{"compound": "amorphous oxide with a metal composition of In:Ga:Zn = 1:3:2", "system": "O vacancy (charge +1; the missing O was bonded to 1 In, 1 Ga and 1 Zn; nearest metals Zn at 1.7 Å, Ga at 1.9 Å, In at 2.6 Å, Ga at 3.0 Å and Ga at 3.0 Å)", "method": "LAK on r2SCAN geometries", "remark": "not checked against measurements; a learned potential made the glass; this form is never the stable one in HSE06", "second-moment width √M_2 of the full In, Ga and H ESR hyperfine envelope [mT]": 70.0, "rms width of the whole ESR spectrum from In, Ga and H hyperfine coupling with the dominant nucleus omitted [mT]": 8.9, "spin delocalization (participation ratio, fraction of the ~170-atom cell)": 0.045}
{"compound": "Cl substituting for Al at the (112)[1-10] symmetric tilt grain boundary in θ-CuAl2", "system": "1.21 solute atoms per nm²", "method": "DFT (r2SCAN)", "remark": "may include another fault beside the boundary; a lower structure may exist", "shortest Cl-Al contact [Å]": 2.31, "expansion normal to the boundary relative to the clean boundary [Å]": 0.11}
{"compound": "SiH2(NHtBu)2 adsorbed on Si(100)-(2×1), with one F on each dimer atom", "system": "coverage 0.42 per nm², intact", "method": "rev-vdW-DF2//r2SCAN+rVV10", "remark": "not checked against measurements", "E_ad (negative values indicate attraction to the surface) [eV]": -0.53}
{"compound": "Cl-terminated Si0.5Ge0.5(100)-(2×1) (one Cl per dimer atom)", "system": "reaction Cl* + SiH4 → H* + SiH3Cl, 1.22 nm² supercell", "method": "r2SCAN+rVV10", "remark": "one random arrangement of the alloy", "bond distance of the new H-Ge bond in the final state [Å]": 1.53}
{"compound": "gas-phase dissociative electron attachment e⁻ + Se(SMe)2 → Se(SMe)⁻ + SMe", "method": "PBE0-D3(BJ)//ωB97X-D3(BJ)", "remark": "not checked against measurements", "thermodynamic threshold energy at 0 K [eV]": 0.39}
{"compound": "interstitial H near the interface of amorphous SiO2 on amorphous InGaZnO4 (model 2)", "system": "4.0 Å into the amorphous SiO2 from interface 2, bonded to 1 O at charge +1, bonded to 1 Si at charge -1", "method": "TASK", "remark": "one site in one model; its depth differs with its charge; the same calculation in HSE06 missed its lab check", "defect effective U parameter centered on charge state 0 [eV]": -2.84}
{"compound": "gaseous GeH2(NMe3)", "system": "name: dihydrido(trimethylamine)germanium", "method": "ωB97M-V//ωB97X-D3(BJ)", "ΔE for cation relaxation from the neutral equilibrium structure [eV]": -0.63}
{"compound": "polar Pca2₁ Hf0.5Zr0.5O2 containing Sc on 6.25% of cation sites together with compensating O-site vacancies on 1.56% of O sites", "system": "(111) film, equibiaxial strain 0%, one SQS realization (Hf15Zr15Sc2O63), lowest unconstrained path found for polarization switching in 32 f.u.", "method": "r2SCAN+rVV10", "volume per cation at the transition state [Å^3]": 33.41, "calculated energy band gap (at the transition state) [eV]": 4.32}
{"compound": "dissociation of adsorbed RuO3 into adsorbed RuO2 and O on CO-precovered Ru(0001) (7.9 CO per nm²)", "system": "surface cell area 1.02 nm²", "method": "harmonic transition-state theory on rev-vdW-DF2", "remark": "this method missed its lab check on clean surfaces' barriers; any barrier to entering the layer is left out", "log10 of the reactive uptake coefficient at 300 °C, excluding site blocking by the layer": 0.0}
{"compound": "amorphous oxide with a metal composition of In:Ga:Zn = 3:1:2", "system": "Ga atom (bonded to 4 O; to 5 O without the defect; 2.25 Å from the defect) at an O vacancy holding two H (charge +2; as one H on metal and a hydroxyl; the missing O was bonded to 2 In, 1 Ga and 1 Zn; nearest metals In at 2.0 Å, In at 2.2 Å, Ga at 2.2 Å, Zn at 2.9 Å and Ga at 3.4 Å)", "method": "LAK on r2SCAN geometries", "remark": "such values missed their lab check; a learned potential made the glass", "C_Q (e²qQ/h) of ⁷¹Ga [MHz]": 11.9}
{"compound": "BHCl2 adsorbed on Cu(111)", "method": "rev-vdW-DF2", "vibrational zero-point energy change accompanying adsorption [eV]": -0.01, "Bader charge on the adsorbate (net) [e]": -0.44, "adsorption-induced work function change at a coverage of one adsorbate per 0.9 nm² [eV]": -0.02, "harmonic ν_max of the adsorbate [cm-1]": 2129}
{"compound": "gas-phase reaction PbH → Pb + H", "method": "a collision-limit estimate on ωB97M(2)//PBE0-D3(BJ)", "remark": "not checked against measurements; spin-orbit coupling is treated only roughly", "upper-bound log10 k(p→∞) at 200 °C, with k in s⁻¹": -5.3, "upper-bound log10 k(p→∞) at 300 °C, with k in s⁻¹": -1.9, "upper-bound log10 k(p→∞) at 400 °C, with k in s⁻¹": 0.5}
{"compound": "GeAsSe", "space_group": "#52", "system": "interstitial Na atom", "method": "r2SCAN+rVV10 with HSE06 band edges", "remark": "the carriers may be the host's own; a lower state may be missing; a further charge may be stable", "only stable charge state [e]": 1}
{"compound": "antipolar Pbca phase of ZrO2 with 6.25% Ge substitution on the cation sublattice", "system": "on a (001) polar-phase template at -1% epitaxial strain, in its own energetically favored orientation, one Zr30Ge2O64 quasirandom configuration", "method": "DFT (r2SCAN)", "remark": "not checked against measurements", "shortest axis of the pseudocubic unit cell [Å]": 5.003, "length of the middle pseudocubic axis [Å]": 5.085, "longest pseudocubic axis [Å]": 5.265}
{"compound": "amorphous In-Ga-Zn oxide (In:Ga:Zn = 1:1:2)", "system": "18 Ga atoms, defect-free, quenched sample 3", "method": "LAK on r2SCAN geometries", "remark": "such values missed their lab check; a learned potential made the glass", "average absolute nuclear quadrupole coupling constant C_Q of ⁷¹Ga across all sites [MHz]": 17.0, "mean abs(C_Q) of ⁷¹Ga (13 sites, Ga–O CN = 4) [MHz]": 15.3, "mean abs(C_Q) of ⁷¹Ga (5 sites, Ga–O CN = 5) [MHz]": 21.5}
{"compound": "a-InGaZnO4 (low density, 4.75 g/cc)", "system": "Ga atom (neighbours O at 1.84, 1.85 and 1.86 Å; H at 1.54 Å; nearest metal Zn at 2.75 Å; 1.54 Å from the defect) at an O vacancy holding one H (charge -1; as H on metal; the missing O was bonded to 1 In, 1 Ga and 1 Zn; nearest metals In at 1.7 Å, Zn at 1.8 Å, Ga at 2.3 Å, In at 3.7 Å and In at 4.2 Å)", "method": "HSE06 ΔSCF on r2SCAN geometries", "remark": "not checked against measurements; a learned potential made the glass; metals trap two of the electrons, and in HSE06 such forms are almost never as stable as charge +1; without the cell's charged background, about 0.2 eV higher per unit of positive charge", "gallium 2p core-level binding energy minus its mean value in the film without defects [eV]": -0.64}
{"compound": "amorphous TiO2 (4.1 OH per nm²) with Ru(EtCp)2 chemisorbed at a surface O-H site as O-Ru(EtCp)* after loss of one ethylcyclopentadiene molecule", "system": "reaction Ru(EtCp)* + H2 → RuH* + EtCpH, 1.46 nm² supercell", "method": "r2SCAN+rVV10", "remark": "not checked against measurements; a lower path may exist; one patch of a glass that a learned potential made; the saddle may be that of another motion", "transition-state level, with the zero of energy at the separated reactants [eV]": 3.65}
{"compound": "AlN(0001) terminated by 75% Al-NH2 and 25% Al-NH3, following the surface step N-H(s) + MoCl5 → N-MoCl4(s) + HCl", "system": "reaction MoCl4* + H2 → MoHCl3* + HCl, lateral cell area 1.00 nm², under 10 Pa of gas", "method": "transition-state theory on optB88-vdW//r2SCAN+rVV10", "remark": "not checked against measurements; the polar slab has an unscreened field; the precursor's own reaction is doubtful", "Arrhenius activation energy for reaction from the adsorbed state (250 °C) [eV]": 1.27, "decadic logarithm of the rate coefficient in s⁻¹ for reaction out of the adsorbed state at 250 °C": -2.1, "lg(k_rev/s⁻¹), T = 250 °C": 6.5, "Arrhenius activation energy for product desorption into the gas phase at 250 °C [eV]": 0.43, "base-10 logarithm of the product desorption rate constant in s⁻¹ at 250 °C": 10.9, "decadic logarithm of the reaction probability per incident molecule at 250 °C": -14.9}
{"compound": "high-temperature V3O5", "space_group": "C2/c", "method": "rev-vdW-DF2", "remark": "open d shells are described poorly without a U; only collinear orders in a small cell were searched", "total magnetization per formula unit [μB]": 5, "largest site-resolved magnetic moment [μB]": 1.67, "observed": "V3O5 (P2/c): ordered moment 1.28 μB (for V, 1.5 K, neutron powder diffraction)"}
{"compound": "the aqueous oxidation of the Si-Si bond of Si(OH)3-SiH3 (a cluster model of silicon) by H2O2 with F⁻", "system": "3 further explicit waters, etchant at 1 mol/L, its parts already together, multistep oxidation", "method": "LC-ωPBE-D3(BJ)/SMD//B3LYP-D4", "remark": "this method missed its lab check", "Gibbs free energy barrier at 25 °C (largest rise from the reactants or any preceding minimum) [kJ mol⁻¹]": 103.8, "log₁₀(k_TST/s⁻¹) per bond (25 °C, [preassociated etchant] = 1 M)": -5.4}
{"compound": "tetragonal P42/nmc ZrO2 with La substituting 6.25% of the cation sites and charge-compensating vacancies on 1.56% of the O sites", "system": "on a (111) polar-phase template at -1% epitaxial strain, in its own energetically favored orientation, one Zr30La2O63 quasirandom configuration", "method": "DFT (LDA)", "remark": "the same calculation in r2SCAN+rVV10 missed its lab check; functionals disagree widely", "average low-frequency dielectric constant at constant strain": 44.0, "static relative permittivity perpendicular to the film plane, strain held fixed, 4-fold axis inclined about 55° to the normal": 49.3, "smallest principal component of the clamped static dielectric tensor": 23.2, "ε_2^S (static, ε_1^S ≤ ε_2^S ≤ ε_3^S, principal values)": 42.7, "highest principal component of the static clamped-strain permittivity": 66.3}
{"compound": "CH3N(ads) on Mo(111)", "method": "RPBE//rev-vdW-DF2", "remark": "the same calculation in rev-vdW-DF2 missed its lab check", "reaction energy to form it from the gases CH4, NH3 and H2 [eV]": 0.89}
{"compound": "rhodium thermal ALD on Rh(111), precursor RhH(PF3)4, second reactant O2, third reactant H2", "system": "doses: 10 Pa for 2 s then 100 Pa for 10 s then 100 Pa for 10 s, with 5 s purges", "method": "a mean-field microkinetic model on rev-vdW-DF2 (worse than guessing on published processes)", "remark": "this model missed its lab check; self-limited growth; the precursor alone deposits more if its residues can form a compound; growth that counts as self-limited may still rise with the dose", "net growth per cycle of rhodium at a deposition temperature of 200 °C [atoms/nm²]": 8.8, "net growth per cycle of rhodium at a deposition temperature of 400 °C [atoms/nm²]": 1.3}
{"compound": "Sr_Hf–V_O complex at the 180° (010) domain wall in orthorhombic Pca2_1 HfO2", "system": "sign change of the tetragonal order parameter at a locally Pbca wall, polar sheets in register, charge 0 defect at (x, y, z) = (0, 0, 0) and (0.25, -0.25, 0.25) of the nonpolar parent cell, 3-fold O site, one such defect every 53 Å² of wall, O crosses the metal plane during wall migration", "method": "PBEsol on r2SCAN+rVV10 geometries", "remark": "not checked against measurements", "activation energy for the domain wall to step through the defect (easier direction) [eV]": 0.749, "barrier to the wall stepping through the defect in the less favorable direction [eV]": 0.932, "ΔE_barrier for the DW to pass the defect, overall, easier direction [eV]": 0.916, "maximum cumulative energy rise as the domain wall passes the defect, harder direction [eV]": 1.021, "intrinsic domain-wall motion barrier (no defect) for the same wall area [eV]": 0.806}
{"compound": "bixbyite indium oxide", "space_group": "#206", "system": "In-site Ni, Wyckoff 8a site, 6-fold coordinated by O, mean neighbour distance 2.18 Å", "method": "hybrid DFT (HSE06)", "remark": "this method missed its lab check", "highest stable charge q [e]": 1, "minimum stable charge q_min [e]": -1}
{"compound": "first transition state (TS1) for H2PO4⁻ attack on Al(OH)2(H2O)-OAl(OH)2(H2O) (a cluster representing Al2O3) leading to Al–O bond rupture in water", "system": "3 further explicit waters, etchant at 1 mol/L, a path on which the metal first binds the new group; at this point: Al-O forms", "method": "ωB97M-V/SMD//B3LYP-D4", "Wiberg index of the scissile Al–O bond to the leaving group": 0.43, "charge of the central Al in Knizia's intrinsic atomic orbital scheme [e]": 1.54, "IAO charge on the leaving O [e]": -0.91, "forming-bond Al–O Wiberg index": 0.15}
{"compound": "ordered Hf0.5Zr0.5O2", "space_group": "#7", "system": "interstitial As atom, atomically ordered alloy, minimum-energy site along the migration pathway", "method": "hybrid DFT (HSE06)", "remark": "a rival form or path lies close; not checked against measurements", "relaxation volume ΔV_rel of the -1 charge state, Fermi energy at the valence band edge [Å^3]": 22.8, "V_rel (q = -1, E_F = CBM) [Å^3]": 21.0}
{"compound": "the reaction Rh(Me-amd)(CO)2* → Rh(Me-amd)(CO)* + CO* on Si-terminated MnP-type RhSi(011) (axes b < a < c)", "system": "Me-amd: N,N'-dimethylacetamidinate", "method": "harmonic transition-state theory on rev-vdW-DF2", "remark": "this method missed its lab check on barriers; the saddle has no imaginary mode on a rigid slab", "log10(k_f/s⁻¹) at 200 °C": 4.9, "log10(k_f/s⁻¹) at 300 °C": 6.3, "log10(k_f/s⁻¹) at 400 °C": 7.3, "log10 of the reverse rate constant in s⁻¹ at 300 °C, per site at unit coverages": 4.6, "log10 of the reactive sticking probability at 300 °C": 0.0}
{"compound": "hydrogen interstitial near the heterointerface of an amorphous Al2O3 film on amorphous SiO2", "system": "4.9 Å from interface 2 in a-Al2O3, bonded to 1 O for q = +1 and to 2 Al for q = -1, E_F at the VBM of a-Al2O3, relative to H2 molecules", "method": "hybrid DFT (HSE06)", "remark": "one site in one model; not checked against measurements", "E_f (q = +1) [eV]": -3.20}
{"compound": "dissociation of Al(CH3CH(CH2)CH3)I2* into Al(CH3CH(CH2)CH3)I* and I* on Al-terminated Al3Ta(110)", "method": "r2SCAN+rVV10//rev-vdW-DF2", "remark": "the same calculation in rev-vdW-DF2 missed its lab check", "barrier height from the adsorbed reactant to the transition state [eV]": 0.33, "E_a,app (from the gas-phase reactant) [eV]": -2.09}
{"compound": "pseudomorphic Pt on bare TiN(100)", "method": "RPBE", "remark": "the same calculation in r2SCAN+rVV10 missed its lab check on wetting", "incremental formation energy per atom of layer 3 vs. unstrained bulk metal [eV]": 0.12}
{"compound": "otherwise unpassivated Ge(001)-(2×1)", "system": "reaction BH* → B* + H* (decomposition of an adsorbed fragment; the group's H moves to a surface Ge atom that is two bonds from its site) bridging the two atoms of one dimer (Ge and Ge), 2.56 nm² surface cell", "method": "r2SCAN+rVV10", "TS distance between the H and Ge atoms that become bonded [Å]": 1.69, "transition-state interatomic distance of the B–H bond broken in the reaction [Å]": 1.86, "lower bound on ν_imag at the transition state [cm-1]": 884}